With PET-MAD-S 1.6 (machine-learned potential), we obtain for LuTaN2F2 [No. 115] a volume per atom of 12 Å³/atom.
Calculations on RuAu4 [No. 166] ((0001) biaxial strain, ε = -0.75%) with DFT (PBE) yield a net magnetic moment μ of 0.2 μ_B/atom.
With DFT (PBE), we obtain for ScGaO3 [No. 155] ((0001)-plane biaxial strain: +2.4%, cell clamped out of plane) an avg. NN distance r_NN of 2.049 angstrom, a shortest O nearest-neighbour distance of 2.025 angstrom and a maximum distance from O to its first-shell neighbors of 2.253 angstrom.
Calculations on ZrTi3Ge4Si4 [C2] with DFT (PBE) yield a volume per atom of 16 Å³/atom.
Calculations on Sn2SSe [No. 166] with PET-OMat-S (machine-learned potential) yield a total-energy difference E − E_Pmm2 of -5.90 meV/atom.
Calculations on ScIn3O6 [No. 146] with DFT (PBEsol) yield an effective mass of electrons of 0.26 m0.
With PBE+D3(BJ), we obtain for LiZr4N4Cl4 [No. 166] ((0001) biaxial strain, ε = -1.5%) a strain perpendicular to the (0001) plane of 1.047 %.
Calculations on LuReNiAl [No. 216] with DFT (PBEsol) yield a volume per atom of 15 Å³/atom.
Calculations on TaNb4C5 [No. 166] with DFT (PBE) yield a volume per atom of 11 Å³/atom.
With SCAN, we obtain for Ge2Ga2Te5 [P-3m1] (remark: doubtful: it includes the strain energy of another functional's geometry) an enthalpy of formation of -0.1 eV/atom.
With HSE06 hybrid DFT, we obtain for an isolated sheet of TiCl3 an electron affinity χ of 4.3 eV.
With PET-MAD-S 1.6 (machine-learned potential), we obtain for NiAs-type PtSn (under uniaxial strain of -1% in the [0001] direction) an E_strained − E_unstrained of 1.778 meV/atom and a stress along the uniaxial loading direction (positive for tension) of -2.794 GPa.
Calculations on VAsCl [No. 38] ((100) biaxial strain, ε = -4.5%) with vdW-DF yield a net magnetic moment μ of 0.0 μ_B/atom.
Calculations on TiSn3S4Se4 [No. 12] (under uniaxial strain of +1.2% in the [001] direction) with r2SCAN meta-GGA yield a length of lattice vector a of 12.61 angstrom, a b-axis length of 7.689 angstrom, a lattice parameter c of 7.410 angstrom, a ρ_calc of 4.731 g/cm^3, an avg. NN distance r_NN of 2.562 angstrom and a shortest S nearest-neighbour distance of 2.472 angstrom.
With DFT-LDA, we obtain for TiTaWSi6 [No. 3] a volume per atom of 14 Å³/atom.
With r²SCAN+D3(BJ), we obtain for CdSnO2 [P4/nmm] (at 1.5 GPa) a hole effective mass (harmonic mean over directions) of 0.610 m0.
With DFT (PBE), we obtain for Sr2HfSnO6 [No. 87] (under uniaxial strain of -3% in the [110] direction) a theoretical min. direct gap of 4.028 eV.
With r2SCAN meta-GGA, we obtain for VO2 [No. 141] an electronic DOS in a window of about ±0.2 eV centered on the Fermi energy of 0.548 states/eV per atom, a spin polarization near E_F of 100 % and a maximum spin magnetic moment on a single atom of 1.132 μ_B.
Calculations on ScCrB2 [P63/mmc] with DFT (PBE) yield a volume per atom of 12 Å³/atom.
With MACE-MPA-0+D3(BJ) (machine-learned potential), we obtain for W2Mo2S3Se5 [No. 156] ((0001) biaxial strain, ε = -1%) a volume per atom of 19 Å³/atom.
Calculations on KScHf2O6 [No. 38] with MACE-MPA-0+D3(BJ) (machine-learned potential) yield a lowest Γ-point phonon frequency excluding acoustic modes (imaginary reported as negative) of 82.60 1/cm.
With HSE06@PBE, we obtain for AlN [Fm-3m] (+1.2% shear strain between [001] and [110]) a theoretical min. direct gap of 7.030 eV. Experiment gives AlN (F-43m) a smallest direct gap of 5.93 eV (film, spectroscopic ellipsometry).
With r²SCAN+rVV10, we obtain for NbSSe [No. 160] (remark: doubtful: it includes the strain energy of another functional's geometry) an enthalpy of formation of -1.1 eV/atom.
With RPBE, we obtain for Ti2TaVSi4 [No. 47] (remark: doubtful: it includes the strain energy of another functional's geometry) an enthalpy of formation of -0.3 eV/atom.